GGA-PBEsol gives NbV2Mo3 [C2/m, no. 12] a cell volume per atom of 15 A^3/atom.
r²SCAN gives VCo3Zn2 [P4/mmm, no. 123] a theoretical density of 8.686 g/cm^3, an average nearest-neighbor distance ⟨dNN⟩ of 2.429 Å, a unit-cell edge length a of 2.870 Å, a unit-cell parameter c of 8.320 Å and a mean distance d_avg of the 12 nearest atoms from the Zn site of 2.595 Å.
HSE12s predicts that YZrSb [P4/nmm] has a DOS near EF (about ±0.4 eV) of 0.685 states/eV per atom.
GGA-PBEsol gives AlBP2 [P-4m2, no. 115] (uniaxially strained by -1.5% along [110]) a strain energy per atom of 1.427 meV/atom and an applied uniaxial stress (σ > 0 for tension) of -1.819 GPa.
HSE predicts that Mg2CdZnO4 [P-4m2] has a theoretical VBM–CBM gap of 2.9 eV.
r²SCAN gives BiCuSeTe [R-3m, no. 166] a cell volume per atom of 28 A^3/atom.
PET-OMAD-S (machine-learned potential) gives NbSi3C4 [R3m, no. 160] (remark: doubtful: the cell is unstable against strain in DFT) an arithmetic mean of the Voigt and Reuss shear moduli of 77.91 GPa, a Hill-averaged Young's modulus of 207.3 GPa, an elastic modulus C11 of 387.6 GPa, an elastic modulus C12 of 99.76 GPa, an elastic modulus C13 of 106.0 GPa and an elastic modulus C33 of 440.9 GPa.
r²SCAN gives Ni5Al3 [Cmmm, no. 65] (+1% equibiaxial strain in (100)) a cell volume per atom of 11 A^3/atom.
MACE-MPA-0 (machine-learned potential) gives TiFe4Au [F-43m] a speed of sound (longitudinal, polycrystalline) of 5.038 km s⁻¹, a shear sound speed (polycrystalline) of 2.743 km s⁻¹ and a θD from the mean sound velocity of 384.2 K.
PET-OMAD-S (machine-learned potential) gives TaPd6Sb [P4/mmm, no. 123] a bulk modulus of 183 GPa.
r²SCAN predicts that Ag2GeSiS4 [Fmm2] has a theoretical VBM–CBM gap of 1.5 eV.
r²SCAN predicts that In2Al3As3P2 [R3m, no. 160] (pressure: 3 GPa) has a cell volume per atom of 23 A^3/atom.
HSE gives Pd10CdIn [C2/m, no. 12] (remark: doubtful) a DOS near EF (about ±0.4 eV) of 0.578 states/eV per atom.
OFR2 predicts that NiSi (nickel monosilicide) [P4/nmm, no. 129] has a cell volume per atom of 11 A^3/atom. Measurements on NiSi (Pnma) find a volume of 12.15 Å³/atom (diffraction).
r²SCAN predicts that Co2STe [P-4m2, no. 115] has a DOS near EF (about ±0.2 eV) of 0.731 states/eV per atom and a mean carrier speed at the Fermi energy of 3.072 10⁵ m/s.
PET-OMAD-S (machine-learned potential) gives V6TaMo [P4/mmm, no. 123] an elastic modulus C44 of 10.75 GPa, a νH of 0.445, a speed of sound (longitudinal, polycrystalline) of 4.795 km s⁻¹, a shear sound speed (polycrystalline) of 1.511 km s⁻¹ and a θD from the mean sound velocity of 213.5 K.